Computed values

PbGeO2 (Cm, #8), same cell size and shape as SnGeO2 by rev-vdW-DF2 => average nearest-neighbour interatomic distance 2.109 Å, average nearest-neighbor distance at the 4-coordinate Pb site 2.375 Å
NiFe (Pm-3m, #221) by DFT (r2SCAN) => heat of formation 0.03 eV/atom
CaMg2Br6, sheet by SevenNet-0 (machine-learned potential) => heat of formation -1.81 eV/atom
Cd3TeO6 (P21/c, #14), (001) in-plane biaxial strain of -1% by PET-MAD-S 1.6 (machine-learned potential) => average volume per atom 12.5 Å3/atom
PbSc2ZrO6 (P4/mmm, #123) by DFT (PBEsol) (remark: doubtful) => reciprocal of the direction-averaged inverse hole effective mass 1.075 m₀
NaF (Pm-3m, #221) by PW91 => average volume per atom 11.6 Å3/atom [experiment: NaF (Fm-3m): volume 12.49 Å³/atom (341 K, diffraction)]
BaInP (I41md, #109) by DFT (PBEsol) => average volume per atom 29.1 Å3/atom
CuH4NiO4 (P-1) by LDA+U => magnetization M 0.30 μ_B/atom